DFT results

compound	space group	case	method	remark	result	observed
CaLa₂ZrO₆	R3, no. 146	-	r2SCAN	-	bulk elastic modulus 113 GPa	-
BaTa₂F₆	P3̄1m, no. 162	-	r2SCAN	-	volume per atom 14.9 Å³/atom	-
aluminum diboride	P6/mmm, no. 191	+1% uniaxial strain along [0001]	r2SCAN	-	average lateral strain -0.004 %	-
CaPbSe2	P4/mmm	-	PBEsol	-	lowest zone-center optical phonon frequency (negative if imaginary) 50.28 cm-1; average lattice thermal conductivity at 300 K 4.505 W/(m·K); κ_lat ⊥ c at 300 K 4.359 W/(m·K); lattice contribution to the c-axis thermal conductivity at 300 K 4.797 W/(m·K); lattice thermal conductivity (κ_xx + κ_yy + κ_zz)/3 at 300 K with one isotope per element 4.581 W/(m·K)	-
Al₆P₂As₃Sb	P4̄m2, no. 115	-	PET-OMAD-S+D3(BJ) (machine-learned potential)	-	lowest zone-center optical phonon frequency (negative if imaginary) 53.31 cm-1	-
BAl3Sb4	R3m	at 1 GPa	r2SCAN	-	length of lattice vector a 4.187 Å; c-axis lattice parameter 41.56 Å; D_calc 4.569 g/cm^3; avg. NN distance r_NN 2.514 Å; minimum distance from Al to its nearest neighbors 2.607 Å; longest Al bond length in the first coordination shell 2.663 Å	-
BaMoO4	I41/amd	-	PBEsol	-	static k value 7.6	BaMoO4 (I41/a): static permittivity = 9.84 (microwave dielectric measurement)
Sc2TeS	R3m	+2% biaxial strain in the (11-20) plane, other dimensions held	HSE06	-	mean carrier speed at the Fermi energy 3.217 10⁵ m/s; strain energy 11.00 meV per atom; mean biaxial stress (tension positive) 4.042 GPa	-
HfZrNiS₄	Cm, no. 8	-	HSE06	-	mean bond length at the Zr site for 7-fold coordination 2.624 Å; mean bond length at the Hf site for 7-fold coordination 2.602 Å	-
TiVMo₂O₆	R3, no. 146	-	WC	doubtful: it includes the strain energy of another functional's geometry	formation energy from the elements -2.31 eV/atom	-
ScGaAlN3	I4mm	at 7.5 GPa	LDA	-	volume per atom 9.3 Å³/atom	-
Ga₄BP₄Sb	R3m, no. 160	at 3 GPa	rev-vdW-DF2	-	computed E_g 0.00 eV	-
chalcopyrite CuInS2	I-42d	+2% biaxial strain in the (001) plane	HSE06	without LO-TO splitting	highest phonon wavenumber at q = 0 (without LO–TO splitting) 321 cm-1	unstrained CuInS2 (I-42d): highest zone-centre phonon = 328 cm⁻¹ (infrared spectroscopy)
2H-tin disulfide	-	+2.4% uniaxial strain along [11-20]	rev-vdW-DF2	-	lowest zone-center optical phonon frequency (negative if imaginary) 182.8 cm-1; average lattice thermal conductivity at 300 K 8.318 W/(m·K); κ_lat ⊥ c at 300 K 11.44 W/(m·K); lattice contribution to the c-axis thermal conductivity at 300 K 2.086 W/(m·K); lattice thermal conductivity (κ_xx + κ_yy + κ_zz)/3 at 300 K with one isotope per element 8.461 W/(m·K)	SnS2 (P-3m1): thermal conductivity = 3.45 W/(m K) (nanostructure, 16 nm, in the basal plane, 295 K, microfabricated thermoelectric measurement platform)
YSO	Cmce, no. 64	-	PBEsol	-	direction-averaged hole mass m_h (harmonic mean) 0.584 m_e; Voigt–Reuss–Hill shear modulus 54.98 GPa; E_VRH 141.6 GPa; Poisson's ratio (Voigt–Reuss–Hill average) 0.287; longitudinal wave speed c_L in a polycrystal 6.261 km/s	-
FeCoPt₂	P4/mmm, no. 123	-	HSE12s	-	volume per atom 14.2 Å³/atom	-
HgSiF6	R-3	-	r2SCAN	-	D_calc 5.709 g/cm^3; avg. NN distance r_NN 1.772 Å; length of lattice vector a 5.005 Å; c-axis lattice parameter 13.78 Å; mean bond length between the Si site and its 6 nearest neighbours 1.694 Å	-
In3PAsSb	Cm	-	PET-OMat-S (machine-learned potential)	-	bulk elastic modulus 46 GPa	-
zircon (ZrSiO₄)	-	+1% biaxial strain in the (110) plane	rigid-ion Morse (force field)	-	strain energy 2.363 meV per atom; mean biaxial stress (tension positive) 3.423 GPa	-
Sc4InAl3N8	R3m	-	HSE06	-	formation energy from the elements -1.42 eV/atom	-
HfZr₂S₆	P3̄1m, no. 162	-	HSE06+D3(BJ)	-	computed E_g 1.71 eV	-
Ga₆PAs₅	P3m1, no. 156	-	PBEsol	-	c13 29.67 GPa; c33 160.5 GPa; c44 35.85 GPa; Poisson's ratio (Voigt–Reuss–Hill average) 0.244; empirically estimated Vickers hardness 6.684 GPa; longitudinal wave speed c_L in a polycrystal 5.045 km/s	-
SnGe₃Se₄	Pm, no. 6	-	LDA	-	computed minimum direct energy gap 0.836 eV	-
pyrochlore Y2Hf2O7	Fd-3m	-	PBEsol	-	lowest zone-center optical phonon frequency (negative if imaginary) 46.64 cm-1; relative permittivity ε_r (electronic contribution, averaged over directions) 4.609; directionally averaged long-wavelength refractive index 2.147; birefringence (n_e − n_o) 0.000	-